DFT results

[r2SCAN] ScMnGe in P-62m, No. 189: volume per atom = 17 Å³/atom
[HSE06] Sr₃MoN₄ in Pbca, No. 61: volume per atom = 18 Å³/atom; vs observed: volume = 18.28 Å³/atom (diffraction)
[rev-vdW-DF2] PaSb₂ in P4/nmm, No. 129: volume per atom = 27 Å³/atom
[r2SCAN] Ti₃Mo₃B₄ in Amm2, No. 38: volume per atom = 11 Å³/atom
[r2SCAN] TiNb₅C₆ in C2/m, No. 12: volume per atom = 11 Å³/atom
[r2SCAN+U+rVV10] MnIn₂I₈ in C2/c, No. 15: volume per atom = 41 Å³/atom
[r2SCAN] Lu₆Ni₂Ga in Immm, No. 71: volume per atom = 22 Å³/atom
[r2SCAN] Rh3In2Sn2 in R-3m: volume per atom = 18 Å³/atom
[r2SCAN] Sc₇Ge₂Te₂ in Imm2, No. 44: volume per atom = 22 Å³/atom
[r2SCAN+rVV10] Li₂CaSiSe₄ in I-42m, No. 121: volume per atom = 22 Å³/atom
[r2SCAN] SrCaGe in Pnma, No. 62: volume per atom = 31 Å³/atom; vs observed: volume = 30.77 Å³/atom (diffraction)
[r2SCAN] MgNi₂O₃ in I4/mmm, No. 139: volume per atom = 9 Å³/atom
[r2SCAN] Ta₂MoRe in Fm-3m, No. 225: volume per atom = 16 Å³/atom
[r2SCAN+rVV10] CdGaSbS in R3m: volume per atom = 27 Å³/atom
[r2SCAN] Mo₂Ni₃Si in P6₃/mmc, No. 194: volume per atom = 12 Å³/atom
[r2SCAN] Ca₂GaGeN in P2₁/m, No. 11: volume per atom = 20 Å³/atom
[r2SCAN+rVV10] Li₂B₂O₄(OH)₄ in P2₁/c, No. 14: volume per atom = 8 Å³/atom; vs observed: volume = 8.73 Å³/atom (diffraction)
[r2SCAN] Sr2Ca2Sb2O in I4/mmm: volume per atom = 28 Å³/atom
[r2SCANh] Mg₂Pt₃O₈ in P6₃mc, No. 186: volume per atom = 11 Å³/atom
[r2SCAN+D4] GeAs₄Te₇ in P-3m1, No. 164: volume per atom = 28 Å³/atom
[PBEsol] TiCo₇ in Fm-3m, No. 225: volume per atom = 11 Å³/atom
[HSE06] CoAs₂O₆ in P-31m, No. 162: volume per atom = 10 Å³/atom
[r2SCAN] LaHf3N4 in P63/mmc: volume per atom = 13 Å³/atom
[r2SCAN+U] Sr₄Cu₂O₇ in P2₁/c, No. 14: volume per atom = 14 Å³/atom
[r2SCAN] LiSrCaGe₃ in Fmmm, No. 69: volume per atom = 24 Å³/atom
[r2SCAN+U] LiNiMnO₄ in Imma, No. 74: volume per atom = 10 Å³/atom
[r2SCAN] Sc₄CoGe₈ in Pmm2, No. 25: volume per atom = 18 Å³/atom
[r2SCAN] Rb₂AsS₃ in P2₁/c, No. 14: volume per atom = 36 Å³/atom
[r2SCAN+U] Rb₂Mn₃O₄ in C2/c, No. 15: volume per atom = 17 Å³/atom
[r2SCAN] CaAl₄ in I4/mmm, No. 139: volume per atom = 21 Å³/atom
[r2SCAN] Sr₆Ni in Cmcm, No. 63: volume per atom = 48 Å³/atom
[r2SCAN+rVV10] Fe2AuGaTe4 in I-42m: volume per atom = 28 Å³/atom